First-principles data

| crystal | symmetry | system | method | volume [Å^3/atom] | measured |
|---|---|---|---|---|---|
| Mg6Te5Se | C2/m | - | SevenNet-l3i5 (machine-learned potential) | 25.7 | - |
| Zr4Pt4SnGeSi2 | Pm, no. 6 | [001] axis strained uniaxially by +1.2% | GGA-PBEsol | 19.5 | - |
| Ag4InSn2Sb | I4/mmm, no. 139 | - | vdW-DF2 | 28.0 | - |
| Ta4Nb7 | P-1, no. 2 | - | PET-MAD-S 1.6 (machine-learned potential) | 18.2 | - |
| β-plumbous oxide | - | [001] axis strained uniaxially by +1.6% | rev-vdW-DF2 | 19.7 | unstrained PbO (Pbcm): volume = 19.30 Å³/atom (diffraction) |
| molybdenum diphosphide (MoP2) | Cmc2_1, no. 36 | under biaxial strain of +1.6% in the (001) plane | SevenNet-0 (machine-learned potential) | 15.0 | - |
| TeS | P1, no. 1 | at 2 GPa | GGA-PBEsol | 24.1 | - |
| Ca2BiI | P3m1, no. 156 | - | AM05 | 39.6 | - |
| Li3MgRh4Zn4 | Cm | - | r²SCAN+SOC | 13.4 | - |
| δ′-dititanium nitride | - | [001] axis strained uniaxially by +2.4% | r²SCAN | 12.8 | unstrained Ti2N (I41/amd): volume = 12.58 Å³/atom (diffraction) |
| LaRu2GeSi | I4mm | +0.75% biaxial strain in the (001) plane | PET-MAD-S 1.6 (machine-learned potential) | 18.5 | - |
| Ga4Al3Sb2As5 | R3m, no. 160 | - | PET-OMAD-S (machine-learned potential) | 24.5 | - |
| Sc2Ni9Ga | P4/mmm, no. 123 | - | GGA-PBEsol | 11.8 | - |
| cubic perovskite silver tantalate | - | - | B3LYP | 12.7 | AgTaO3 (R3c): volume = 12.10 Å³/atom (diffraction) |
| NaAlSiO4 | I-4, no. 82 | - | r²SCAN | 13.3 | NaAlSiO4 (P32): volume = 13.44 Å³/atom (300 K, diffraction) |
| Pt2NiGa | P4/mmm, no. 123 | - | WC | 13.7 | - |
| carbon diselenide (CSe2) | P4_2/mnm, no. 136 | at 3 GPa, initial structure P41212 | HSE06+D3 | 25.1 | - |
| Ga4NP2As | Pm | - | GAM | 19.4 | - |
| YScAu2Pb2 | P3m1, no. 156 | - | PET-MAD-S 1.6 (machine-learned potential) | 23.8 | - |
| GaAl3As2P2 | Pm, no. 6 | [010] axis strained uniaxially by -3% | SevenNet-0+D3(BJ) (machine-learned potential) | 21.2 | - |
| Ti4InSnC2 | P-6m2, no. 187 | - | r²SCAN | 14.9 | - |
| L12 Pd3Sn | Pm-3m, no. 221 | - | GGA-PBEsol | 15.7 | volume = 15.71 Å³/atom (diffraction) |
| NaBiTi2O6 | C2/c | - | r²SCAN | 15.5 | - |
| Pb2BiNbO6 | C2/m, no. 12 | - | GGA-PBEsol | 14.8 | - |